Calculated properties

| Compound | Space group | experiment | Theory | V/N [Å³/atom] |
|---|---|---|---|---|
| PdNb₂O₆ | Immm, orthorhombic | - | r²SCAN | 12.3 |
| LiMgNb3O9 | Cc | - | r²SCAN | 11.6 |
| MgCuIn | Pnma, orthorhombic | - | DFT-LDA | 17.6 |
| Rb2MgSiO4 | Cmc21 | - | r²SCAN | 16.9 |
| Mg₂IrH₄ | Imm2, orthorhombic | - | r²SCAN | 10.2 |
| Ba₂Mg₂WSb₂O₁₂ | C2/m, monoclinic | - | r²SCAN | 15.3 |
| LiCoAs | P4/nmm | - | r²SCAN | 14.3 |
| SbBr₃ | Cmcm, orthorhombic | SbBr3 (P212121): volume = 34.39 Å³/atom (diffraction) | r2SCAN+rVV10 | 28.5 |
| double perovskite Sr₂CaTeO₆ | - | volume = 13.91 Å³/atom (diffraction) | r²SCAN | 13.9 |
| GeSiS₄ | I4̄, tetragonal | - | r²SCAN | 23.3 |
| CaBe2Ge2-type YIr₂Si₂ | - | volume = 16.12 Å³/atom (293 K, diffraction) | r²SCAN | 16.6 |
| Ba₆Rh₂As | P3̄1m, trigonal | - | r²SCAN | 48.3 |
| PtBeSi | Pnma, orthorhombic | - | r²SCAN | 13.0 |
| Rh₃H₈ | I4/mmm, tetragonal | - | r²SCAN | 6.7 |
| TaSi2 | I4/mmm | TaSi2 (P6422): volume = 14.47 Å³/atom (diffraction) | GGA-PBE | 14.8 |
| AgHg2AsO4 | Pbam | volume = 16.38 Å³/atom (diffraction) | r²SCAN | 16.6 |